DFT results

Crystal, Space group, measured, Method, Mean atomic volume [Å³/atom]
CeEu2B2N4, Immm, -, r²SCAN, 13.1
ZnIn4Ga, I422, -, r²SCAN, 23.0
Mg4Pd2Sn3, C2/m, -, r²SCAN, 20.5
C5H5NOS, Pna21, "volume 11.30 Å³/atom (294 K, diffraction)", r2SCAN+rVV10, 10.2
Bi2MnSnO6, R3, -, r2SCAN+U, 13.9
V3CoRh6, P21/m, -, r²SCAN, 13.3
Sr2Pd4SnBi3, P-4m2, -, r2SCAN+rVV10, 24.5
Tl3CeI7, Cm, -, r2SCAN+rVV10, 40.7
CaCu4Ga8, I4/mmm, -, r²SCAN, 15.3
Y3MgAu2, P4/mmm, -, r²SCAN, 24.6
Ni7InSb2, I4/mmm, -, r²SCAN, 14.4
BiTi4S8, C2, -, r²SCAN, 21.5